Simulation summary

With PET-OMAD-S (machine-learned potential), we obtain for α-Na2CO3 (+4.5% biaxial strain in the (0001) plane) a volume of 12.8 Å³ per atom. When unstrained Na2CO3 (C2/m) is measured, the volume is 11.39 Å³/atom (110 K, diffraction). With DFT (PBE), we obtain for AlGa3Bi4 in P-43m a density of 6.642 g/cm³, a mean distance to the nearest neighbour of 2.791 Å, a lattice constant a of 6.448 Å and a mean distance from the Bi site to its 4 nearest neighbours of 2.792 Å. With PET-OMAD-S (machine-learned potential), we obtain for HfMoCN in No. 156 a lowest optical phonon at the zone centre (negative if imaginary) of 144.1 cm⁻¹. Calculations on CaCuAlSb2 in P3m1 (+1.5% biaxial strain in the (0001) plane) with DFT (r2SCAN) yield a density of states within about 0.2 eV of the Fermi level of 0.060 states/eV per atom.